Calculated properties

## Hf2ZrS6, two-dimensional crystal
rev-vdW-DF2 results
reciprocal of the direction-averaged inverse hole effective mass: 0.255 mₑ

## monoclinic LaLuO3 (space group C2/m), ε = +2% along [100], all other strain components zero
r²SCAN results
theoretical E_gap: 4.3 eV
expt.: LaLuO3 (Pnma): optical gap = 5.6 eV (at an unstated temperature, on a single crystal)

## trigonal MgZn2SSe2 (space group P3m1)
r²SCAN results
low-frequency dielectric constant: 8

## monoclinic Sc3In2N5 (space group C2/m), -0.5% axial strain in the [001] direction
GGA-PBE results
remark: doubtful: the differences between the cells may be largely numerical noise or rounding
effective mass of electrons: 0.53 mₑ

## cubic C (space group Ia-3)
rev-vdW-DF2 results
bulk modulus B: 383 GPa
expt.: C (diamond, Fd-3m): bulk modulus = 440 GPa

## chalcopyrite ZnSnP2 (space group I-42d)
revPBE+D3(BJ) results
reciprocal of the direction-averaged inverse hole effective mass: 0.169 mₑ
Voigt–Reuss–Hill shear modulus: 40.54 GPa
E_Hill: 103.0 GPa
c11: 110.9 GPa
c12: 57.11 GPa

## tetragonal MnZn3 (space group P4/mmm)
GGA-PBE results
magnetic moment: 0.0 μB/atom

## Li2BeSiO4 (space group C2221)
GLLB-SC results
theoretical smallest valence-to-conduction band gap at the same k-point: 9.536 eV